AM05 gives a sheet of GeSb2Se4 (R3m) (1 layer) (remark: doubtful: the gap is so narrow that the bands may be crossed or inverted) a calculated band gap of 0.08 eV.

DFT (PBE) gives MoNbAs4 (100) (C2/m) (12.6 Å thick layer) a calculated band gap of 0.00 eV.

DFT (PBE) gives ZnCdMgO3 (Cmc2_1) a calculated band gap of 0.95 eV.

HSE06@PBE predicts that hexagonal lithium peroxide (11-20) (7.9 Å thick layer) has a calculated band gap of 4.02 eV. Experiment gives bulk LiO (P63/mmc) an optical gap of 3.0 eV (powder, 295 K, UV/Vis diffuse reflectance).

DFT (PBEsol) predicts that a two-dimensional (2D) nanosheet of GeSi3H has a calculated band gap of 0.50 eV.

DFT-LDA predicts that a (100) thin film of gallium oxide (~12 Å thick) has a calculated band gap of 2.38 eV.

PBE0@PBE gives GaIn2P2As (010) (Imm2) (8.2 Å thick layer) a calculated band gap of 2.36 eV.

SCAN gives α-calcium hydride (010) (8.8 Å thick layer) a calculated band gap of 3.75 eV.

DFT-LDA predicts that a two-dimensional (2D) nanosheet of tin monoxide (Pmn2_1) (1-layer-thick film) has a calculated band gap of 2.53 eV. In experiments on SnO (P4/nmm), the optical gap is 4.2 eV (nanostructure, 1 layer, electron energy-loss onset).

PBE0 predicts that HfSnS2Se2 (C2) has a calculated band gap of 2.72 eV.

r²SCAN+D3(BJ) predicts that TiHf2Se6 (C2/m) has a calculated band gap of 0.25 eV.

HSE06@PBE gives a two-dimensional (2D) nanosheet of ZrHf2S6 (C2/m) (2 ML) a calculated band gap of 2.01 eV.

HSE06@PBE predicts that Zr2HfCaBa2O9 (Amm2) has a calculated band gap of 5.20 eV.

DFT (PBE) predicts that zirconium silicate (110) (I4_1/amd) (4.7 Å thick layer) has a calculated band gap of 3.97 eV. Experimentally, bulk ZrSiO4 (I41/amd) has a band gap of 7.1 eV (estimate from synchrotron-excited luminescence spectra).

DFT (PBE) predicts that the (100) surface of MoGeSi (I4mm) (9.8 Å film) has a calculated band gap of 0.00 eV.

PBE0@PBE gives PbCa2F6 (10-10) (P-3m1) (3.5 Å thick layer) a calculated band gap of 6.26 eV.

DFT (PBEsol) predicts that a two-dimensional (2D) nanosheet of HfSSe (P-3m1) (3 ML) has a calculated band gap of 0.59 eV.

RPBE gives a two-dimensional (2D) nanosheet of ordered MoSe0.5S1.5 a calculated band gap of 1.71 eV.

HSE06@PBE predicts that potassium bismuth sulfide (11-20) (R-3m) (6.1 Å thick layer) has a calculated band gap of 1.36 eV. When bulk KBiS2 (R-3m) is measured, the band gap is 1.55 eV (powder, diffuse reflectance).

HSE06 hybrid DFT predicts that Bi3SbSe3Te3 (Pm) has a calculated band gap of 0.37 eV.

PBE0@PBE predicts that a two-dimensional (2D) nanosheet of Si5GeAs3P3 has a calculated band gap of 3.05 eV.

PBE+D3(BJ) predicts that Bi3AuGa2 (11-20) (P6/mmm) (10.9 Å thick layer) has a calculated band gap of 0.00 eV.

HSE06@PBE predicts that a two-dimensional (2D) nanosheet of BiSbS3 (P2_1/m) (1-layer-thick film) has a calculated band gap of 1.34 eV.

DFT (PBE) gives a (110) thin film of magnesium oxide (~14 Å thick) a calculated band gap of 2.09 eV.

HSE06 hybrid DFT gives Ga2In3Al3P2As6 (Pm) a calculated band gap of 1.65 eV.

DFT (PBE) gives HgCd2S2Se (11-20) (P3m1) (8.5 Å thick layer) a calculated band gap of 1.21 eV.

GW (G0W0@PBE) gives ordered CaTe0.5Se0.5 (P4/mmm) a calculated band gap of 2.98 eV.

DFT (PBEsol) predicts that the (11-20) surface of w-BN (P63mc) (5.1 Å film) has a calculated band gap of 3.85 eV. In the lab, bulk BN (hexagonal, P63/mmc) shows a band gap of 6.4 eV (approximate).

DFT (PBEsol) gives a (100) thin film of ordered PtGe0.5Si0.5 (film thickness ~7 Å, plane indexed on the ordered lattice, Ta replacing the outermost Ge atoms) a calculated band gap of 0.00 eV.

DFT (PBEsol) predicts that GaIn2Sb3 (11-20) (P3m1) (4.5 Å thick layer) has a calculated band gap of 1.01 eV.

HSE06@PBE gives 4H-silicon carbide (10-10) (slab thickness 8.1 Å, H-passivated) a calculated band gap of 3.77 eV. Measurements on bulk SiC (4H, P63mc) find a band gap of 3.2 eV (298 K).

HSEsol predicts that titanium dioxide-II (100) (Pbcn) (6.8 Å thick layer) has a calculated band gap of 4.05 eV. As measured, TiO2 (Pbcn) has a band gap of 3.18 eV (powder, nanostructure, valence-loss EELS and UV-VIS diffuse reflectance).